Formula; Space group; Case; experiment; Functional; Remark; Result
Ti3Pd2AuBN2; P-3m1; (0001) surface; -; DFT (r2SCAN); -; r2SCAN-calculated fluorine adsorption energy ΔE_F 0.88 eV
silver antimonate; Pn3̄; -; -; DFT (r2SCAN); -; K0 98 GPa
Ga3AlO6; I41/amd; -; Al0.5Ga1.5O3 (alloy, monoclinic beta, C2/m): band gap 5.15 eV (film, XPS energy loss onset); hybrid DFT (HSE06); -; "computed Eg^dir 3.95 eV; density 5.31 g/cm³; formation energy with respect to competing phases 65 meV atom⁻¹"
lithium gadolinium molybdate; P2/c; -; -; hybrid DFT (HSE06); -; computed band gap 4.41 eV
KPtGa6; P4/mmm; (100) surface; -; DFT-PBEsol; -; E_surf 0.78 J m-2
Ti2IrO6; Pmma; -; -; DFT (r2SCAN); -; average volume per atom 10.5 Å^3/atom
CuAu₂TaS₄ (copper gold tantalum sulfide); P4̄2m; -; -; hybrid DFT (HSE06); -; computed band gap 1.58 eV
Ca₂LiIBr₂ClF; P1̄; -; -; r2SCAN+rVV10; -; "modulus of elasticity in shear 6 GPa; modulus of elasticity in tension 17 GPa"
Cs₂BiS₂ (cesium bismuth sulfide); Pc; -; -; r2SCAN+rVV10; -; total magnetic moment per atom 0.00 μB/atom
tetragonal strontium magnesium molybdate; -; -; -; DFT (r2SCAN); -; heat of formation -2.90 eV/atom
calcium tin oxide; R3̄; -; volume 13.29 Å³/atom (diffraction); B3LYP; -; average volume per atom 13.7 Å^3/atom
(0001) Sn₂InCuCo₂Ta₂Hf surface; P3m1; no spin; -; DFT (r2SCAN); may be polar; E_surf 1.97 J m-2